Simulation summary

According to rev-vdW-DF2, HfPtSe4 (space group #12) (-0.5% biaxial strain parallel to (100)) has a mean atomic volume of 23.4 Å³/atom.
At the MACE-MPA-0 (machine-learned potential) level, Zr6CoAlSb (space group #190) (remark: doubtful: it relaxed to a cell whose proportions differ from the given one's by over 8%) shows a mean atomic volume of 20.6 Å³/atom.
At the PET-OMat-S (machine-learned potential) level, TiTaCo6 (space group #123) (ε_[100] = -1%, uniaxial) shows a mean atomic volume of 11.7 Å³/atom.
At the PET-MAD-S 1.6 (machine-learned potential) level, ordered CsCl0.5Br0.5 (space group #123) shows a mean atomic volume of 37.8 Å³/atom.
According to SevenNet-0 (machine-learned potential), ordered BaZr0.5Hf0.5O3 (space group #123) has a mean atomic volume of 15.1 Å³/atom.
At the vdW-DF-C09 level, AlZrN2 (space group P-3m1) shows a mean atomic volume of 10.5 Å³/atom.
According to PET-OMat-S (machine-learned potential), MoRu2Al (space group #225) has a mean atomic volume of 14.2 Å³/atom.
At the PBEsol level, ordered Ge0.5Sn0.25Si0.25O2 (space group #71) (-2.4% biaxial strain parallel to (010)) shows a mean atomic volume of 9.4 Å³/atom.
At the PBEsol level, Hf6O (space group P-31c) shows a mean atomic volume of 18.9 Å³/atom.
According to Stillinger-Weber (force field), ordered Cd0.5Hg0.5S0.5Se0.5 (space group #156) has a mean atomic volume of 26.4 Å³/atom.
At the PET-OMAD-S (machine-learned potential) level, Co3NiSi8 (space group #12) (ε_[010] = +0.5%, uniaxial) shows a mean atomic volume of 12.6 Å³/atom.
According to rev-vdW-DF2, WVP2Cl2 (space group #187) has a mean atomic volume of 16.7 Å³/atom.
According to LDA, KI (space group Fm-3m) (at 4.5 GPa) has a mean atomic volume of 33.3 Å³/atom. Experiment gives KI (Fm-3m) at ambient pressure a volume of 43.78 Å³/atom (diffraction).
At the LDA level, HfSi3C4 (space group P3m1) shows a mean atomic volume of 11.5 Å³/atom.
At the r2SCAN level, LaPt5 (space group #191) (ε_[1-100] = +0.8%, uniaxial) shows a mean atomic volume of 18.8 Å³/atom. Experiment gives unstrained LaPt5 (P6/mmm) a volume of 18.42 Å³/atom (diffraction).
According to PBE, ordered Ta0.5Nb1.5AsBi (space group #8) has a mean atomic volume of 20.6 Å³/atom.
According to MACE-MPA-0 (machine-learned potential), ordered CaBr1.5Cl0.5 (space group #6) (ε_[001] = +1.2%, uniaxial) has a mean atomic volume of 32.9 Å³/atom.
According to PBE, Ba2Sb (space group #62) has a mean atomic volume of 43.3 Å³/atom.
At the PBEsol level, Ag12Sn3Sb (space group #25) shows a mean atomic volume of 18.3 Å³/atom.
According to PBEsol, TiNbSi4 (space group #22) (+0.5% biaxial strain parallel to (100)) has a mean atomic volume of 14.2 Å³/atom.
According to PBE+D3, ordered Ga0.25Al0.75N (space group #8) (+0.5% biaxial strain parallel to (001)) has a mean atomic volume of 10.8 Å³/atom.
At the PET-OMat-S (machine-learned potential) level, ordered AgBr0.5I0.5 (space group #160) shows a mean atomic volume of 33.9 Å³/atom.
According to GFN1-xTB (tight binding), 1T-PtS2 (-1.2% biaxial strain parallel to (0001)) has a mean atomic volume of 16.0 Å³/atom. When unstrained PtS2 (P-3m1) is measured, the volume is 18.26 Å³/atom (diffraction).
According to SCAN, CuInHf2O6 (space group #123) has a mean atomic volume of 12.9 Å³/atom.